Calculated properties

crystal & symmetry & method & average volume per atom [A^3/atom] & experiment \\
\hline
cesium triiodide (CsI$_{3}$) & Pnma & PET-OMAD-S+D3(BJ) (machine-learned potential) & 41.3 & volume 47.45 Å³/atom (diffraction) \\